Within rVV10, C$_{16}$H$_{22}$Br$_{6}$F$_{2}$As$_{2}$Sn (#2) is found to have a bulk modulus of 11 GPa. MnInAsSe (#160) was studied in SevenNet-0 (machine-learned potential) (remark: not the ground state), where its bulk modulus equals 47 GPa. Within r2SCAN, ordered Ba$_{0.5}$Sr$_{0.5}$PbSe$_{2}$ (#10) is found to have a bulk modulus of 46 GPa. Within HSE06, rock-salt HfN (#225) is found to have a bulk modulus of 287 GPa. Experiment gives it a bulk modulus of 260 GPa. Hg3MgS4 (Amm2) was studied in r2SCAN, where its bulk modulus equals 59 GPa. Within PBEsol, CuIn$_{3}$P$_{2}$Te$_{2}$ (#115) is found to have a bulk modulus of 58 GPa. RuFeP$_{2}$ (#11) was studied in PET-OMat-S (machine-learned potential), where its bulk modulus equals 201 GPa. Within N12, BeCu$_{3}$O$_{4}$ (#215) (remark: doubtful: the cell is unstable against strain in DFT) is found to have a bulk modulus of 170 GPa. hexagonal FeGe was studied in PBEsol, where its bulk modulus equals 170 GPa. Experiment gives it a bulk modulus of 135 GPa (hexagonal kagome parent cell, single crystal, high-pressure single-crystal XRD). Li$_{2}$CdGeTe$_{4}$ (#121) was studied in PET-OMat-S (machine-learned potential), where its bulk modulus equals 26 GPa. Within HSE06, ordered Cs$_{0.25}$Rb$_{0.75}$GdTe$_{2}$ (#166) is found to have a bulk modulus of 28 GPa. CdZrO$_{3}$ (#62) (on the lattice of CaZrO3) was studied in MACE-MPA-0 (machine-learned potential), where its bulk modulus equals 151 GPa. Ru$_{3}$Ge (#221) was studied in rVV10 (remark: doubtful), where its bulk modulus equals 207 GPa. ScTi$_{2}$N$_{3}$ (#164) was studied in PET-OMAD-S (machine-learned potential), where its bulk modulus equals 238 GPa. Au3Cu (I4/mmm) was studied in PBEsol, where its bulk modulus equals 173 GPa. Ni$_{2}$CuGa (#123) (on the lattice of Ni2CuSn) was studied in r2SCAN, where its bulk modulus equals 90 GPa. Within r2SCAN+D3(BJ), AlO2 (P-1) is found to have a bulk modulus of 57 GPa. Within PET-OMAD-S (machine-learned potential), RePt$_{5}$ (#189) is found to have a bulk modulus of 285 GPa. LaPd$_{4}$Zn (#216) was studied in SevenNet-0 (machine-learned potential), where its bulk modulus equals 125 GPa. SrCaNI (#186) was studied in HSE06, where its bulk modulus equals 49 GPa. AlOBr (#59) was studied in r2SCAN+D3(BJ), where its bulk modulus equals 53 GPa. CO$_{2}$ (#136) was studied in HSE06+D3, where its bulk modulus equals 6 GPa. In the lab, CO2 (I, Pa-3) shows a bulk modulus of 6 GPa (high-pressure phase, zero-pressure value). Ba$_{2}$Ni$_{2}$Pd$_{2}$Sb$_{3}$ (#119) (on the lattice of Ba2Pt2Pd2Sb3) was studied in r2SCAN, where its bulk modulus equals 57 GPa. Rb$_{2}$NaZnF$_{6}$ (#139) (on the lattice of K2NaZnF6) was studied in r2SCAN, where its bulk modulus equals 64 GPa. Pt$_{2}$Cu$_{2}$Al (#166) was studied in PBEsol, where its bulk modulus equals 196 GPa. Within PET-OMat-S (machine-learned potential), NiAu2CuSn2 (Immm) is found to have a bulk modulus of 96 GPa. Within MACE-MPA-0 (machine-learned potential), KPrCdSe$_{3}$ (#63) is found to have a bulk modulus of 22 GPa. MgCdHg2S4 (P3m1) was studied in MACE-MPA-0 (machine-learned potential), where its bulk modulus equals 51 GPa. BaTa4O6 (P4/mmm) was studied in PBEsol, where its bulk modulus equals 221 GPa. Ba2IrAl (R3m) was studied in MACE-MPA-0 (machine-learned potential), where its bulk modulus equals 15 GPa. Within LDA, Pt$_{4}$AuNi$_{5}$ (#123) (remark: doubtful) is found to have a bulk modulus of 249 GPa. Cs$_{2}$Ag$_{2}$ZrSe$_{4}$ (#5) was studied in PET-MAD-S 1.6+D3(BJ) (machine-learned potential), where its bulk modulus equals 23 GPa.